HSE06 run on LiIrS₂O₈ [C2/m, #12] finished: calculated least direct gap = 3.66 eV, calculated band gap with spin-orbit coupling = 3.62 eV
r²SCAN, for the best-conducting or the mean polarisation run on GaTlSe [P3̄m1, #164] (remark: above a zero of ε1 at 2.58 eV that is too damped to count) finished: energy of the lowest plasmon for the best-conducting or the mean polarisation = 13.96 eV
r²SCAN run on InMg₂N [P6₃/mmc, #194] finished: resistivity at 300 K of a square wire 8 nm wide in r2SCAN = 42.2 μΩ cm
PET-OMat, quasi-harmonic to first order (on a structure that the potential relaxed and DFT didn't) run on Zn₄Ag₂PdCa₂ [C2/m, #12] finished: mean linear thermal expansion at 300 K by a learned potential = 22.9 10⁻⁶/K, mean Grüneisen parameter at 300 K by a learned potential = 1.96
r²SCAN+rVV10 run on NiAs-type ZrTe [P63/mmc] finished: volume = 23.8 Å³/atom; vs lab value: volume 22.75 Å³/atom (diffraction)
PBEsol run on TlAgTh [P6₃mc, #186] finished: logarithmic mean energy of the phonons that couple = 8.4 meV, product of λ and the phonons' mean square energy = 30 meV²
HSE06 run on WAg₂S₄ [I4̄2m, #121] finished: calculated band gap = 2.12 eV
HSE06+D3 run on ScO₂H [Cmc2₁, #36] finished: calculated band gap = 6.35 eV
a calculation of effective masses (r²SCAN on HSE06's structure, without spin-orbit coupling) run on InCd₂YS₄ [P3̄m1, #164] finished: mean hole mass in r2SCAN = 1.08 mₑ, density-of-states mass of the electrons = 0.22 mₑ, electron mass in the lightest direction = 0.20 mₑ, electron mass in the heaviest direction = 0.32 mₑ, electrons' distance to the next band at their edge = 1.55 eV, density-of-states mass of the holes = 4.09 mₑ
r²SCAN run on Sn₂Rb₃O₃Br [P3̄m1, #164] finished: least direct gap in r2SCAN, from whose bands the model starts = 2.66 eV
r²SCAN+rVV10 with independent particles and HSE06's gap run on AuKS [Cmcm, #63] finished: electronic permittivity by independent particles = 4.88, Abbe number = 13.5, spread of the onset of absorption between polarisations = 0.42 eV, limiting solar efficiency of a film 500 nm thick = 1.7 %, absorption coefficient at 589 nm = 0.00 per μm
PBEsol run on Pd₂Mg₃Ca [P6/mmm, #191], wavelength: 532, thickness: 10 finished: yellowness b* = 23, chroma C* = 23, share of sunlight that a flat surface absorbs = 26 %, transmittance of daylight through a film 10 nm thick = 57 %, width of the hyperbolic range of photon energy = 0.00 eV, contrast of the reflectance between polarisations at 532 nm = 25 points
r²SCAN+rVV10, from the Fermi surface run on LaBr [P6₃/mmc, #194] finished: mean plasma frequency = 3.41 eV
r²SCAN run on Mg₂Ba₂GeN₄ [Ibam, #72] finished: density = 5.32 g/cm³, energy above competing phases = 45 meV/atom, cohesive energy = 4.15 eV/atom
r²SCAN, of the electrons alone, at long wavelengths run on TaO₅As [Cc, #9] finished: refractive index = 1.962, birefringence = 0.233
r²SCAN with independent particles and r²SCAN's gap, where absorption reaches 1 per μm run on FeBa₂H₆ [Fm3̄m, #225] (remark: by direct transitions alone, 0.26 eV above the indirect gap) finished: photon energy at which absorption reaches 1 per μm = 1.83 eV
r²SCAN run on Na6SnSb [P-6m2] finished: energy of formation = -0.37 eV/atom
r²SCAN run on TaK₄Se₄F [P4̄3m, #215] finished: calculated Kane energy of the transition across the least direct gap = 1.27 eV
HSE06 run on PbMgF6 [R-3] finished: calculated band gap = 5.44 eV
r²SCAN run on KBiC₂O₆ [C2/c, #15] finished: volume = 14.2 Å³/atom
r²SCANh run on PbTeO3 [R3m] finished: calculated least direct gap = 2.67 eV, density = 6.39 g/cm³; vs lab value: PbTeO3 (cubic): density 7.39 g/cm³ (directly measured density)
r²SCAN run on ZnNb₂C [P6₃/mmc, #194] finished: energy of formation = -0.43 eV/atom
r²SCAN run on SrCu2Si2P2 [Immm] finished: net moment = 0.00 μB/atom
r²SCAN, of the electrons alone, at long wavelengths run on TaO₄Cl [C2/m, #12] finished: birefringence = 0.519, refractive index = 2.012
r²SCAN+rVV10 run on RuSe₂ [Pnnm, #58] finished: energy of formation = -0.53 eV/atom; vs lab value: RuSe2 (Pa-3): formation enthalpy -175.3 kJ/mol, or -0.6056 eV/atom (298.15 K, weighted average of second- and third-law evaluations, selenium vapour pressure)
r²SCAN run on AgYSb₂ [P4/nmm, #129] finished: energy of formation = -0.70 eV/atom
r²SCAN+rVV10 run on SrSbS₂Cl [Pnma, #62] finished: calculated band gap = 1.76 eV
HSE06 run on RbGeBr3 [R3m] finished: calculated band gap = 1.26 eV; vs lab value: RbGeBr3 (perovskite): band gap 2.74 eV
HSE06 with spin-orbit coupling run on Sn₃PbSe₂S₂ [Pm, #6] finished: excess of the least direct gap over the band gap by HSE06 with spin-orbit coupling = 0.17 eV, narrowing of HSE06's band gap by spin-orbit coupling = 0.19 eV
r²SCAN+rVV10 run on Ba₂B₂O₅ [P1̄, #2] finished: net moment = 0.00 μB/atom
r²SCAN+rVV10 run on CuLaGeTe₂Se [Cmcm, #63] finished: net moment = 0.00 μB/atom
r²SCAN run on Al₅FeZr [P4/mmm, #123] finished: largest atomic moment = 1.29 μB, magnetisation = 0.00 T, size of the spin polarisation at Fermi level = 0.0 %, lead of parallel spins over the best other order = -43 meV per magnetic atom